HgH10C6O2 (P21/c): calculated and measured properties

### Volume
| source | value | notes |
|---|---|---|
| r2SCAN+rVV10 | 9.4 Å³/atom | calculated |
| expt. | 10.07 Å³/atom | 173 K, diffraction |